DFT results

Crystal, Symmetry, System, Theory, Remark, Result, expt.
zincblende AlP, F-43m, sheared by +3% between the [110] and [001] axes, r2SCAN, -, low-frequency dielectric constant 9.5, "unstrained AlP (zincblende, F-43m): static permittivity 9.8"
WMo2Al, P42/mmc, -, EAM (force field), -, Hill-averaged shear modulus GH 108.7 GPa; E_VRH 283.6 GPa; elastic tensor component C11 417.0 GPa; elastic tensor component C12 141.3 GPa; elastic tensor component C13 152.2 GPa; elastic tensor component C33 460.9 GPa, -
B5PAs2Sb2, Imm2, -, HSE06, -, atomic volume 14.8 Å³/atom, -
monoclinic Sn2Cu2Ba, C2/m, -, LDA, -, electronic density of states near the Fermi level (within about 0.2 eV) 0.472 states/eV per atom, -
orthorhombic CuFrO2, Cmcm, -, PBEsol+U, -, θD from elastic constants 164.3 K, -
Pd3TeS3Se2, P3m1, -, HSEsol, -, electronic density of states near the Fermi level (within about 0.2 eV) 0.267 states/eV per atom, -
HfTaSi, P4/nmm, -, PET-OMat-S (machine-learned potential), -, atomic volume 17.9 Å³/atom, -
rhombohedral In2Sc2C, R-3m, -, MACE-MPA-0 (machine-learned potential), -, lowest Γ-point phonon frequency excluding acoustic modes (imaginary reported as negative) 29.56 cm-1, -
tetragonal Zr2YN3, I4/mmm, -, optB88-vdW, -, atomic volume 13.0 Å³/atom, -
tetragonal MgLi2H4, I4/mmm, -, SevenNet-0 (machine-learned potential), -, atomic volume 10.5 Å³/atom, -
Ba2La2O2Se3, C2/m, -, TM, -, electron effective mass m* 0.62 mₑ, -
rhombohedral Zn3Mg2S4Te, R3m, -, r2SCAN, -, cell parameter a 3.974 Å; unit cell dimension c 49.54 Å; density 3.679 g/cc; mean nearest-neighbour distance 2.395 Å, -
cubic Ga3Ca, Pm-3m, -, MACE-MPA-0 (machine-learned potential), -, heat of formation -0.33 eV/atom, -
trigonal CaBa2S3, P-3m1, -, PET-OMAD-S (machine-learned potential), -, heat of formation -2.11 eV/atom, -
tetragonal Ru3NbTaLa, I4/mmm, -, PBEsol, -, B0 170 GPa, -
tetragonal SnCdN2, I-42d, using the CdGeN2 cell parameters, PBEsol, -, lowest Γ-point phonon frequency excluding acoustic modes (imaginary reported as negative) 71.26 cm-1, -
trigonal ZnLiNaSe2, P3m1, -, PET-OMat-S (machine-learned potential), -, "lowest Γ-point phonon frequency excluding acoustic modes (imaginary reported as negative) 72.83 cm-1; isotropic average of the lattice thermal conductivity tensor at 300 K 2.301 W/(m·K); lattice thermal conductivity perpendicular to the c axis at 300 K 2.933 W/(m·K); lattice thermal conductivity in the c direction at 300 K 1.038 W/(m·K); κl,avg (300 K, no isotope scattering) 2.333 W/(m·K)", -
cubic Ca6SiGeO2, Fm-3m, -, PBEsol, -, θD from elastic constants 503.8 K, -
monoclinic V2MgS6, C2/m, -1.5% isotropic strain within the (001) plane, PBEsol, doubtful, low-frequency dielectric constant 18.0, -
rhombohedral WK3O3F3, R3, -, PBEsol, -, Hill-averaged shear modulus GH 16.06 GPa; E_VRH 41.75 GPa; elastic tensor component C11 64.60 GPa; elastic tensor component C12 31.06 GPa; elastic tensor component C13 24.81 GPa, -
Ga5P4As, I-4, -, PET-OMat-S (machine-learned potential), -, heat of formation -0.40 eV/atom, -
orthorhombic PdCa2O4, Cmmm, -, r2SCAN, -, density 4.166 g/cc; mean nearest-neighbour distance 2.131 Å; cell parameter a 6.787 Å; cell length b 9.198 Å; unit cell dimension c 3.200 Å; average Ca-site bond length (6 nearest neighbors) 2.343 Å, -
trigonal AgC2N3, -, +1% axial strain in the [1-100] direction, PBEsol, -, "energy relative to the unstrained structure 0.043 meV per atom; σ (uniaxial, tension positive) 0.095 GPa", -
orthorhombic VCu2Te2S2, Cmm2, -, optB88-vdW, doubtful: it includes the strain energy of another functional's geometry, "E_mix (ref. Cu2VS4 and Cu2VTe4, both P-42m) -25.21 meV per atom", -
tetragonal AgMgBa, P4/nmm, -, HISS, -, B0 21 GPa, -
monoclinic K4H4TeSSe2, Cm, -, r2SCAN, without LO-TO splitting, maximum zone-center phonon frequency (no LO-TO splitting) 2631 cm-1, -
monoclinic AuAg3CsRbP2, Cm, -, N12, -, computed E_gap 1.07 eV, -
Pb2HfZrO6, R3, -, LAK, doubtful: it includes the strain energy of another functional's geometry, heat of formation -2.85 eV/atom, -
hexagonal CsBr, P63/mmc, P63/mmc starting geometry, GW (G0W0 from HSE06), -, computed smallest direct gap 6.726 eV, CsBr (Pm-3m): band gap 7.3 eV
rhombohedral InYSe2, R3m, -, DSH+SOC, -, computed smallest direct gap 2.443 eV, -
Tl2Li3I5, C2/m, -, PBEsol, -, low-frequency dielectric constant 15.0, -
tetragonal Ag2PdZr, I4/mmm, -, PBEsol, -, "product of resistivity and electron mean free path, averaged over directions 14.37 10⁻¹⁶ Ω m²; basal-plane resistivity scaling figure of merit (ρ0λ) 11.16 10⁻¹⁶ Ω m²; product of resistivity and electron mean free path along the c direction 33.85 10⁻¹⁶ Ω m²; νH 0.387; isotropic aggregate VP 4.416 km/s; polycrystalline transverse sound velocity 1.897 km/s", -